DFT results

| formula | symmetry | case | method | result | measured |
|---|---|---|---|---|---|
| orthorhombic CsPbBr3 | Pnma | at the r2SCAN+rVV10 geometry | CAM-B3LYP | calculated VBM–CBM gap 5.10 eV | - |
| orthorhombic KCN | Pmmn | - | HSEsol | calculated VBM–CBM gap 6.80 eV | - |
| Sc5Sn3 | P63/mcm | - | vdW-DF-cx | average volume per atom 22.8 Å^3/atom | volume = 22.85 Å³/atom (diffraction) |
| Lu5In3 | P63/mcm | - | AM05 | average volume per atom 26.1 Å^3/atom | - |
| CdCl2-type NiCl2 | R-3m | - | rev-vdW-DF2 | spin magnetic moment of Ni 1.45 μB | ordered moment = 2.11 μB (for Ni) |
| natrotantite (Na2Ta4O11) | - | - | DFT-PBE | average volume per atom 12.3 Å^3/atom | volume = 11.99 Å³/atom (diffraction) |
| perovskite KMgF3 | Pm-3m | - | BEEF-vdW | unit-cell parameter a 4.098 Å | a = 3.989 Å (cubic perovskite) |
| cubic pyrochlore Cd2Re2O7 | - | - | DFT-PBEsol | ΔE_f -1.39 eV/atom | - |
| K4Nb6O17 | Pna21 | - | r2SCAN+D3 | NAC-corrected ω_max at Γ 945 cm⁻¹ | - |
| almandine (Fe3Al2Si3O12) | - | - | r2SCAN+U | bulk modulus B 180 GPa | bulk modulus = 169 GPa (garnet, adiabatic) |
| Na2B8O13 | P21/c | - | optB88-vdW | ΔE_f -2.58 eV/atom | formation enthalpy = -5902.8 kJ/mol (298 K) |
| YFe3 | R-3m | - | HSEsol | unit-cell parameter a 5.248 Å; c lattice constant 24.397 Å | a = 5.133, c = 24.6 Å (PuNi3 type) |